DFT results

SrSe$_{3}$ (No. 7) was studied in mTASK, where its calculated energy gap equals 1.40 eV.

Within SOGGA, CsNO$_{3}$ (No. 59) (-1% biaxial strain in the (100) plane) is found to have a strain-induced change in total energy of 0.883 meV/atom and an avg. in-plane stress (+ = tension) of -0.549 GPa.

Within sX-LDA, BiSbSe2Te (P21/m) (at 3 GPa) is found to have an average volume per atom of 26.8 Å^3/atom.

Within r2SCAN, CuGaCl$_{4}$ (No. 82) (-1% biaxial strain in the (001) plane) is found to have an ε(0) of 4.8.

Within PBEsol, La4Hg3Ga (R-3m) is found to have a K$_{0}$ of 57 GPa.

Within PET-OMAD-S (machine-learned potential), Al$_{3}$GaN$_{4}$ (No. 221) is found to have an average κ$_{L}$ at 300 K of 28.76 W/(m·K) and an average κ$_{L}$ at 300 K (isotopically pure) of 28.98 W/(m·K).

Within PBEsol, Cs$_{3}$RbS$_{2}$ (No. 115) is found to have an elastic stiffness coefficient c$_{13}$ of 9.89 GPa, an elastic stiffness coefficient c$_{33}$ of 28.39 GPa, an elastic stiffness coefficient c$_{44}$ of 5.14 GPa, a Hill-averaged Poisson ratio of 0.321, a longitudinal wave velocity of the polycrystalline aggregate of 2.608 km s⁻¹ and a speed of sound (shear waves, polycrystal) of 1.340 km s⁻¹.

Within HSE03, CuCNS (P63mc) is found to have a calculated energy gap of 3.00 eV. When it is measured, the band gap is 3.6 eV.

Within r2SCAN-L, ZnCN2 (I-4m2) is found to have a calculated smallest direct gap of 3.792 eV.

Within AM05, ZrAgAl (No. 187) (remark: without LO-TO splitting) is found to have an ω$_{max}$(Γ) of 315 1/cm.

Within r2SCAN+rVV10, Ag$_{2}$Al$_{2}$TeSe$_{3}$ (No. 6) (remark: doubtful: it includes the strain energy of another functional's geometry) is found to have a ΔH$_{mix}$ relative to AgAlTe$_{2}$ (Pmn21) and AgAlSe$_{2}$ (Pmn21) of 12.95 meV/atom.

CaRu$_{2}$C$_{2}$ (No. 70) was studied in r2SCAN, where its DOS near E$_{F}$ (about ±0.2 eV) equals 0.180 states/eV per atom.

stannite-type Cu$_{2}$MnSnSe$_{4}$ (+2% biaxial strain in the (001) plane) was studied in r2SCAN (remark: without LO-TO splitting), where its ω$_{max}$(Γ) equals 219 1/cm.

Cu$_{2}$Au$_{2}$Ag (No. 15) (+0.75% biaxial strain in the (001) plane) was studied in PBEsol, where its lowest optical-branch frequency at the BZ center (negative for an imaginary mode) equals 39.10 1/cm.

Within r2SCAN, Hf$_{2}$Nb$_{3}$V$_{3}$S$_{12}$ (No. 1) is found to have a calculated energy gap of 0.71 eV.

LaHgS$_{2}$ (No. 51) was studied in N12 (remark: without LO-TO splitting), where its ω$_{max}$(Γ) equals 222 1/cm.

Within HSE06, MgScTi (No. 129) is found to have a calculated energy gap of 0.00 eV.

Within r2SCAN, GeInF$_{5}$ (No. 15) is found to have a theoretical density of 4.296 g cm⁻³, an avg. NN distance r$_{NN}$ of 1.991 Å, an a-axis lattice constant of 8.023 Å, a length of lattice vector b of 7.247 Å, a lattice parameter c of 7.837 Å and a conventional unit cell angle β of 106.6 degrees.

Within r2SCAN, Ag2HgGeS4 (I-4) (remark: doubtful) is found to have a hole effective mass (harmonic mean over directions) of 0.847 m0.

Within r2SCAN+SOC, TiTa2NbC4 (Pmm2) is found to have an enthalpy of formation of -0.84 eV per atom.

Zn$_{2}$GeTe$_{4}$ (No. 121) (+1.5% uniaxial strain along [100], other dimensions held) was studied in r2SCAN, where its lowest optical-branch frequency at the BZ center (negative for an imaginary mode) equals 55.78 1/cm.

Within HSE06, Ba$_{2}$OPo (No. 129) is found to have a K$_{0}$ of 35 GPa.

Within r2SCAN, YRu2GeP (I4mm) is found to have an enthalpy of formation of -0.98 eV per atom.

Within HSE06, WCu$_{2}$Ni (No. 47) (on the lattice of WPt2Ni) is found to have a calculated energy gap of 0.00 eV.

Within AM05, antiperovskite Sr$_{3}$SnO (+0.8% uniaxial strain along [001]) (remark: without LO-TO splitting) is found to have an ω$_{max}$(Γ) of 245 1/cm.

Within DD-r2SCANH, KLaTi2O6 (P4/mmm) is found to have a calculated energy gap of 3.59 eV.

Within MACE-MPA-0 (machine-learned potential), NaBiHf$_{2}$O$_{6}$ (No. 44) (+1% uniaxial strain along [001]) is found to have a lowest optical-branch frequency at the BZ center (negative for an imaginary mode) of -32.52 1/cm.

Within r2SCAN, Ga$_{4}$NP$_{2}$As (No. 160) (remark: without LO-TO splitting) is found to have an ω$_{max}$(Γ) of 593 1/cm.

Y3Co2Ga (P4/mmm) (-0.75% biaxial strain in the (001) plane) was studied in LDA (remark: doubtful), where its net magnetization equals 0.12 Bohr magnetons per atom.

Zr5Al2 (C2/m) (at 6 GPa) was studied in r2SCAN (remark: without LO-TO splitting), where its ω$_{max}$(Γ) equals 308 1/cm.

Within PBEsol, SnGe$_{4}$C (No. 156) is found to have an elastic Debye temperature θ$_{D}$ of 302.2 K.

Within MACE-MPA-0 (machine-learned potential), Sr$_{2}$Pb$_{2}$Ge$_{2}$Sb$_{3}$As (No. 8) is found to have an average volume per atom of 31.5 Å^3/atom.